According to DFT (PBE), the (001) facet of orthorhombic HfZrN2 (Pmmn) (16.5 Å thick film) has a vacuum work function of 3.43 eV.

At the vdW-DF2 level, a (110) surface slab of ScInN2 (~9 Å slab cut parallel to {100} of the cubic parent structure, with Al occupying the outermost Sc sites) shows a valence band maximum below the vacuum level of 4.48 eV.

At the DFT (PBE) level, the (110) facet of tetragonal HfNbC2 (P4/mmm) (9.1 Å thick film) shows a vacuum work function of 3.53 eV.

According to DFT (PBE), a cadmium-on-tin substitution in rocksalt SnSe (substituted fraction x = 1/16) has a calculated gap between the highest occupied and lowest unoccupied levels of 0.000 eV.

According to PBE0@PBE, the (11-20) facet of rhombohedral GaAl3O6 (R-3) (9.7 Å thick film) has a calculated band-gap energy of 5.69 eV. Measurements on GaAl3O6 (alloy, R-3c) find a band gap of 7.88 eV (film, XPS energy-loss onset).

According to PW91, a neutral Cr vacancy in CrFeCoSi (F-43m) (32-atom cell) (remark: doubtful) has a mean density of states in a window of roughly ±0.4 eV centred on EF of 0.878 states/eV per atom, a spin polarization around the Fermi energy of -3.65 %, a cell spin magnetic moment of 21.87 μB and a largest atomic spin magnetic moment of 2.489 μB.

At the MACE-MPA-0 (machine-learned potential) level, a neutral silicon vacancy defect (site 2 of 2) in trigonal Ge3Si2C3 (P3m1) (32-atom supercell, elemental reference states) shows an energy of formation of -0.15 eV.

At the r²SCAN+D4 level, Cd2MgHgS2Te2 (Cm) shows a me* of 0.13 m0.

According to revPBE, the (11-20) facet of rhombohedral NiPt (R-3m) (4.0 Å thick film) has a vacuum work function of 4.32 eV.

According to DFT (PBEsol), hexagonal LuThAl6 (P-6m2) has a mean density of states in a window of roughly ±0.2 eV centred on EF of 0.247 states/eV per atom.

According to MEAM (force field), Mn (Fm-3m) has a G_VRH of 39.65 GPa, an E_Hill of 108.5 GPa, a C11 of 162.6 GPa, a C12 of 123.2 GPa, a C44 of 63.07 GPa and a Voigt-Reuss-Hill Poisson ratio ν_VRH of 0.367. Experiment gives Mn (A12, I-43m) a Poisson's ratio of 0.236. Experiment gives Mn (I-43m) a shear modulus of 76.4 GPa and a Young's modulus of 201 GPa (293 K).

According to MACE-MPA-0 (machine-learned potential), a neutral niobium vacancy defect (6-fold site) in tetragonal Nb3Ga2 (P4/mbm) (in the gallium-rich limit, using a cell of 30 atoms) has an energy of formation of 1.81 eV.

According to DFT (PBEsol), a (001) surface slab of Ti3O5 (~10 Å thick, outermost Ti replaced by Hf) has a mean nearest-neighbor separation of 1.912 Å, a vertical height h between the lowest and highest atoms of 9.829 Å and a dNN between a substituted site and the rest of the film of 1.883 Å.

At the DFT (PBE) level, the (0001) facet of 4H-Ge (hydrogen-terminated film, 20.0 Å thick) shows a vacuum work function of 4.32 eV.

At the LAK level, a free-standing 2D crystal of In3Ga3S3TeSe2 (remark: doubtful) shows an electron affinity χ of 3.19 eV.

At the HSE06 hybrid DFT level, tetragonal HfZrSi2O8 (I-4m2) shows a calculated band-gap energy of 6.51 eV.

At the DFT-LDA level, a free-standing 2D crystal of monoclinic Hf2TiSnS8 (P2/m) (thickness 1 layer) shows an electron affinity χ of 6.09 eV.

At the DFT (PBEsol) level, hexagonal FeSe (P63/mmc) shows a cell volume per atom of 14.8 Å³ per atom. Experimentally, it has a volume of 17.02 Å³/atom (diffraction).

At the PBE+D3(BJ) level, a carbon-on-nitrogen substitution (site 2 of 2) in β-Si3N4 (dopant: C, 12.5%) shows a cell spin magnetic moment of 1 μB and a largest atomic spin magnetic moment of 0.223 μB.

At the DFT (PBEsol) level, MgSnO3 (R32) shows a length of lattice vector a of 5.256 Å and a cell parameter along the c axis of 14.19 Å.

At the DFT (PBE) level, the (001) surface of In (Fm-3m) (7.2 Å film) shows a vacuum work function of 4.04 eV. When In (I4/mmm) is measured, the work function is 4.2 eV.

At the TPSS level, tetragonal Mg2SnSiN4 (I-4) shows a harmonic mean of the directional hole effective masses of 1.066 m0.

According to HSE06@PBE, the (11-20) facet of wurtzite ZnS (7.7 Å thick film) has a calculated direct gap Eg,dir of 3.869 eV. Measurements on bulk ZnS (2H, P63mc) find a band gap of 3.91 eV (2 K, gap at Gamma).

According to DFT (PBE), a nitrogen-on-carbon substitution (site 1 of 2) in trigonal HfMoC (P31m) (substituted fraction x = 1/9) (remark: doubtful: it includes the strain energy of another functional's geometry) has a substitutional energy of -1.26 eV.